DFT results

At the LDA level, Co2RuSi2 in R3m shows a theoretical band gap of 0.00 eV.
According to LDA, TaCo4Cu in F-43m (+4.5% biaxial strain in the (001) plane) has a theoretical band gap of 0.00 eV.
According to PBEsol, Cu4ScInAl2S4Se4 in C2 (ε_biax = -1% in the (100) plane) has a theoretical band gap of 0.88 eV.
According to PBEsol, RbPrO2 in R-3m has a theoretical band gap of 0.00 eV.
According to GW (G0W0@HSE06), In2Ga2B4AsP7 in P1 (P1 atomic arrangement with 32% mixed pairs) (remark: doubtful: a label or description may not fit the structure that was computed) has a theoretical band gap of 1.12 eV.
According to HSE06, VCrP in P-62m (at the lattice parameters of TiCrP) has a theoretical band gap of 0.00 eV.
According to GAM, Ni8CuAu3 in P-6m2 (at 3 GPa) has a theoretical band gap of 0.00 eV.
At the HSE06 level, Ba3Ge4 in Cmmm (ε_biax = -1.5% in the (001) plane) shows a theoretical band gap of 0.32 eV.
According to rev-vdW-DF2, SiSbTe3 in Cm (Cm atomic arrangement with 63% mixed pairs) has a theoretical band gap of 0.00 eV. Experimentally, SiSbTe3 (R-3) has a band gap of 0.6 eV (powder, optical absorption edge).
According to rev-vdW-DF2, beta-O in R-3m has a theoretical band gap of 1.15 eV.
At the HSE06+D3(BJ) level, UN2O4Br4 in P-1 shows a theoretical band gap of 2.44 eV.
According to r2SCAN, LuWO4 in Cmmm (at the lattice parameters of ScWO4) has a theoretical band gap of 0.00 eV.
At the BEEF-vdW level, Ni2In-type MnFeGe shows a theoretical band gap of 0.00 eV.
At the LDA level, YGa2AlN4 in I-4 shows a theoretical band gap of 2.03 eV.
According to r2SCAN, Au8Ag2InGa in P2/m has a theoretical band gap of 0.00 eV.
At the HISS level, W2VO6 in P4_2/mnm (remark: doubtful) shows a theoretical band gap of 0.59 eV.